First-principles data

Calculations on Ta2NbP3 (space group P-6) with r2SCAN yield a V/N of 17.9 Å³/atom.

With PBE, we obtain for CsPt2Se3 (space group R-3m) a V/N of 30.0 Å³/atom.

With HSE06@PBE, we obtain for a sheet of ordered Mo<sub>0.75</sub>W<sub>0.25</sub>S<sub>2</sub> a calculated electronic band gap of 2.19 eV.

With SevenNet-0 (machine-learned potential), we obtain for AuGaSeTe (space group P3m1, trigonal) (under 2 GPa) a V/N of 27.6 Å³/atom.

Calculations on NaMnAs (space group P4/nmm) (+2.4% biaxial strain in the (110) plane, other dimensions held) with PBEsol yield a mean NN distance of 2.681 Å, a shortest center-to-vertex distance in the Na coordination polyhedron of 3.045 Å and a longest Na–neighbour distance in the first coordination sphere of 3.627 Å.

Calculations on ordered Ga<sub>0.5</sub>Al<sub>0.5</sub>N (space group C2/m, monoclinic) with HSE06@PBE yield a calculated electronic band gap of 3.46 eV.

Calculations on PtWSe<sub>4</sub> (space group P2/m, monoclinic) (under 1 GPa) with LDA yield a N(E) within ~0.2 eV of E<sub>F</sub> of 0.552 states/eV per atom.

Calculations on NiPS3 (space group C2/m) (+1.5% biaxial strain in the (001) plane) with r2SCAN0 yield a calculated smallest direct gap of 4.218 eV and a maximum atom-resolved spin moment of 1.652 Bohr magnetons. In the lab, unstrained NiPS3 (monoclinic layered honeycomb, C2/m) shows an ordered moment of 1.05 μB (for Ni, quoted from earlier experiment). In the lab, unstrained NiPS3 (monoclinic layered, C2/m) shows a band gap of 1.8 eV (single crystal, spectroscopic ellipsometry).

Calculations on iron palladium (space group P-6m2, hexagonal) with MACE-MPA-0 (machine-learned potential) yield an enthalpy of formation of 0.00 eV/atom.

Calculations on TaSbO5 (space group I4mm) with PBE (remark: doubtful) yield a hole effective mass (harmonic mean over directions) of 1.485 mₑ.

Calculations on ordered Hf<sub>0.5</sub>Zr<sub>0.5</sub>O<sub>2</sub> (space group P2<sub>1</sub>/c, monoclinic) ([001], [010] shear strain component = +3.38%) with LDA yield a hole effective mass (harmonic mean over directions) of 1.918 mₑ, a strain-induced change in total energy of 8.058 meV per atom and a σ<sub>shear</sub> of 6.204 GPa.

With MACE-MPA-0 (machine-learned potential), we obtain for In<sub>2</sub>BP<sub>3</sub> (space group P3m1, trigonal) a lowest optical-branch frequency at the BZ center (negative for an imaginary mode) of 33.39 cm⁻¹.

Calculations on Mg<sub>6</sub>ZnO<sub>7</sub> (space group R-3m, rhombohedral) with PBEsol+D3(BJ) (remark: doubtful: it includes the strain energy of another functional's geometry) yield an enthalpy of formation of -2.70 eV/atom.

Calculations on CoSBr (space group Pmmn, orthorhombic) with rev-vdW-DF2 yield an enthalpy of formation of -0.62 eV/atom.

Calculations on buetschliite (K<sub>2</sub>CaC<sub>2</sub>O<sub>6</sub>) with PBE (remark: doubtful) yield a hole effective mass (harmonic mean over directions) of 2.375 mₑ.

Calculations on CdYPd (space group P-62m, hexagonal) with PBEsol (remark: without LO-TO splitting) yield a highest phonon wavenumber at q = 0 (without LO–TO splitting) of 177 cm⁻¹.